First-principles data

[PBE0@PBE] perovskite barium zirconium sulfide (No. 62), -3% (010) biaxial strain: theoretical Eg^dir = 2.408 eV [experimental value: unstrained BaZrS3 (Pnma): band gap 1.94 eV (powder)]
[GGA-PBEsol] quartz (silica) (No. 154): theoretical Eg^dir = 5.930 eV [experimental value: SiO2 (P42/mnm): optical gap 8.75 eV (single crystal, 290 K, optical absorption threshold)]
[HSEsol] Ga₂InScO₆ (No. 156): theoretical Eg^dir = 3.548 eV
[HSE06@PBE] Cd₂PbSeTe₂ (No. 44), at 6 GPa: theoretical Eg^dir = 1.794 eV
[GW (G0W0@PBE)] tetragonal perovskite lead titanate, in the unit cell of BaTiO₃: theoretical Eg^dir = 3.594 eV
[SCAN] Mg₄CdO₅ (No. 119), -2.4% equibiaxial strain in (001), other strain components zero: theoretical Eg^dir = 2.405 eV
[PBE0@PBE] Ga₂S₂Te (No. 109): theoretical Eg^dir = 3.636 eV
[HSE] rock-salt gallium nitride: theoretical Eg^dir = 4.118 eV [experimental value: GaN (P63mc): band gap 3.44 eV (direct)]
[HSE] TiZrSr₂O₆ (No. 225): theoretical Eg^dir = 3.867 eV
[PBE0@PBE] AlInPAs (No. 25), +1.5% (001) biaxial strain: theoretical Eg^dir = 2.204 eV
[HSEsol] GeZr₂SiO₈ (No. 35), in the unit cell of HfZr₂SiO₈: theoretical Eg^dir = 3.641 eV
[SCAN] calcium carbonate (No. 62), +1.6% (001) biaxial strain: theoretical Eg^dir = 5.502 eV